rock salt PbSe (space group Fm-3m) by PBEsol → cell volume per atom 28.3 A^3/atom; vs observed: volume = 28.67 Å³/atom (298 K, diffraction)
YInHf2O7 (space group C2) by AM05 → cell volume per atom 15.6 A^3/atom
InGa2N3 (space group Cm) by MACE-MPA-0+D3(BJ) (machine-learned potential) → cell volume per atom 12.7 A^3/atom
Ga3AlAs3Sb (space group Cm) by PBE → cell volume per atom 25.3 A^3/atom
NiPtGeSi (space group Pmn21) by MACE-MPA-0 (machine-learned potential) → cell volume per atom 14.6 A^3/atom
MgCdZn2Se2S2 (space group Cm) by LDA → cell volume per atom 22.6 A^3/atom
HfZrI8 (space group P2) by PBE+D3(BJ) → cell volume per atom 39.7 A^3/atom
CdIn (space group Cmmm) by PET-MAD-S 1.6 (machine-learned potential) → cell volume per atom 23.8 A^3/atom
zinc-blende BP (space group F-43m) by PBE+D3(BJ) → cell volume per atom 11.7 A^3/atom; vs observed: volume = 11.68 Å³/atom (diffraction)
Mg2CdHg3S6 (space group Cm) by PBEsol → cell volume per atom 24.3 A^3/atom
RbSn4P3O12 (space group F-43c) by PBEsol → cell volume per atom 16.2 A^3/atom
YCo3NiB (space group P6/mmm) by PBEsol → cell volume per atom 11.7 A^3/atom
Ca4InAuN2 (space group Amm2) by WC → cell volume per atom 20.3 A^3/atom
hexagonal close-packed Ru by PBE → cell volume per atom 13.8 A^3/atom; vs observed: volume = 13.57 Å³/atom (diffraction)
rhombohedral BiI3 (space group R-3) by MACE-MPA-0+D3(BJ) (machine-learned potential) → cell volume per atom 41.5 A^3/atom; vs observed: volume = 42.23 Å³/atom (diffraction)
Ba3SrZr2Sn2O12 (space group I4mm) by MACE-MPA-0 (machine-learned potential) → cell volume per atom 14.9 A^3/atom
CsTlSnCl6 (space group F-43m) by PBEsol → cell volume per atom 28.7 A^3/atom
SnPb2CGe2 (space group C2) by PET-OMAD-S (machine-learned potential) → cell volume per atom 25.7 A^3/atom
FeCl2 (space group P42/mnm) by MACE-MPA-0 (machine-learned potential) (remark: not the ground state) → cell volume per atom 22.3 A^3/atom; vs observed: FeCl2 (R-3m): volume = 21.91 Å³/atom (diffraction)
CaGa2Si2 (space group I4/mmm) by MACE-MPA-0 (machine-learned potential) → cell volume per atom 20.2 A^3/atom
LiCa2Mg (space group Fm-3m) by PBE → cell volume per atom 31.4 A^3/atom
GaAlO3 (space group Cm) by PBEsol → cell volume per atom 10.0 A^3/atom
NbW2CN2 (space group C2) by PBEsol → cell volume per atom 10.3 A^3/atom
MgCd2ZnSe4 (space group I-4) by r²SCAN+D3(BJ) → cell volume per atom 26.1 A^3/atom
Ba2H3NO6 (space group P-62m) by rSCAN → cell volume per atom 13.3 A^3/atom; vs observed: volume = 13.09 Å³/atom (150 K, diffraction)
HfWFe2 (space group P4/mmm) by MACE-MPA-0 (machine-learned potential) → cell volume per atom 14.3 A^3/atom
Rb2SbBr6 (space group Fm-3m) by PBEsol → cell volume per atom 33.3 A^3/atom; vs observed: Rb2SbBr6 (I41/amd): volume = 34.54 Å³/atom (diffraction)
B2NP (space group R3m) by LDA → cell volume per atom 8.5 A^3/atom
SrCo2As2 (space group I4/mmm) by PET-OMat-S (machine-learned potential) → cell volume per atom 18.3 A^3/atom
dhcp Al (space group P63/mmc) by SCAN → cell volume per atom 16.2 A^3/atom; vs observed: Al (Fm-3m): volume = 16.60 Å³/atom (diffraction)
Ti2TaMoSi4 (space group Pmm2) by PET-MAD-S 1.6 (machine-learned potential) → cell volume per atom 14.8 A^3/atom
Ni3Fe (space group Pmmn) by SevenNet-0 (machine-learned potential) → cell volume per atom 11.0 A^3/atom; vs observed: Ni3Fe (Pm-3m): volume = 11.14 Å³/atom (diffraction)